Calculations on ZrPtGe (space group Pnma, orthorhombic) with HSE12s+SOC yield a calculated electronic band gap of 0.00 eV.
Calculations on Ag12CuAu (space group Cmmm) (-1% uniaxial strain along [100]) with r2SCAN meta-GGA yield a length of lattice vector a of 4.029 Å, a b-axis lattice constant of 28.68 Å, a unit cell dimension c of 4.094 Å, a volumetric mass density of 10.91 g/cm3, a nearest-neighbor distance averaged over all atoms of 2.848 Å and a shortest Au nearest-neighbour distance of 2.819 Å.
With DFT-LDA, we obtain for Nb<sub>2</sub>Co<sub>4</sub>Si<sub>3</sub> (space group P-3m1, trigonal) (in the unit cell of Nb<sub>2</sub>Co<sub>4</sub>Al<sub>3</sub>) (remark: doubtful: this method may have relaxed the cell to another structure than the given one) a mean density of states in a window of roughly ±0.2 eV centred on E<sub>F</sub> of 1.030 states/eV per atom, a spin polarization near the Fermi level of -12.36 %, a maximum local spin moment of 0.393 μB, a magneto-crystalline anisotropy energy per atom (positive values indicate an easy axis) of -0.005 meV atom⁻¹, a uniaxial magnetocrystalline anisotropy constant K<sub>u</sub> (positive for easy axis) of -0.066 MJ/m³ and an orbital moment m<sub>orb</sub> of the most strongly magnetic element of 0.016 μB.
With GGA-PBEsol, we obtain for TaZr2Ru4Ge2Si2 (space group Immm) a cell volume per atom of 15.4 Å³ per atom.
Calculations on Ti<sub>2</sub>CuAl (space group P2<sub>1</sub>/m, monoclinic) with PET-MAD-S 1.6 (machine-learned potential) yield a G<sub>H</sub> of 51.29 GPa, an E<sub>Hill</sub> of 133.0 GPa, a Hill-averaged Poisson ratio of 0.296, a longitudinal sound velocity v<sub>l</sub> (polycrystalline) of 5.898 km/s, a speed of sound (shear waves, polycrystal) of 3.175 km/s and a Debye temperature from elastic constants of 426.1 K.
With DFT-LDA, we obtain for LiBSe2 (space group I-42d) (-1.5% uniaxial strain along [001], other dimensions held) an electron band mass of 0.38 mₑ.
Calculations on PtWS4 (space group R-3m) (on the lattice of PtWSe4) with r2SCAN+rVV10 yield a nearest-neighbor distance averaged over all atoms of 2.433 Å and a ⟨d⟩ from the S site to its 3 NNs of 2.433 Å.
Calculations on LiVOsSn (space group F-43m) with r2SCANh yield a calculated electronic band gap of 0.97 eV.
In experiments on NiTiO3 (R-3) at ambient pressure, the ordered moment is 2.25 μB (powder, for Ni, neutron diffraction). Calculations on ilmenite NiTiO3 (space group R-3) (at 12 GPa) with r2SCAN meta-GGA yield a hole conductivity effective mass (directional harmonic mean) of 1.537 mₑ and a maximum local spin moment of 1.620 μB.
Calculations on CsSbTe<sub>2</sub> (space group R3m, rhombohedral) with vdW-DF2 yield a cell volume per atom of 44.8 Å³ per atom.
With r2SCAN+rVV10, we obtain for TiIr<sub>2</sub>Al<sub>5</sub> (space group I4/mmm, tetragonal) a mean density of states in a window of roughly ±0.2 eV centred on E<sub>F</sub> of 0.387 states/eV per atom.
With r2SCAN+rVV10, we obtain for Pd<sub>4</sub>Cd<sub>3</sub>Al (space group I4/mmm, tetragonal) a mean density of states in a window of roughly ±0.2 eV centred on E<sub>F</sub> of 0.354 states/eV per atom.
Calculations on MgScGa<sub>6</sub> (space group P4/mmm, tetragonal) with HSE06 hybrid DFT (remark: doubtful: it includes the strain energy of another functional's geometry) yield an enthalpy of formation of -0.27 eV atom⁻¹.
With r2SCAN-L, we obtain for PbClI (space group P4/nmm, tetragonal) (remark: doubtful: it includes the strain energy of another functional's geometry) an enthalpy of formation of -1.13 eV atom⁻¹.
Calculations on YInRu<sub>2</sub>O<sub>7</sub> (space group Imma, orthorhombic) with optB88-vdW (remark: not the ground state) yield a net spin moment of 0.26 μB per atom.
With r2SCAN meta-GGA, we obtain for V<sub>2</sub>WNb<sub>2</sub> (space group R-3m, rhombohedral) a bulk elastic modulus of 204 GPa.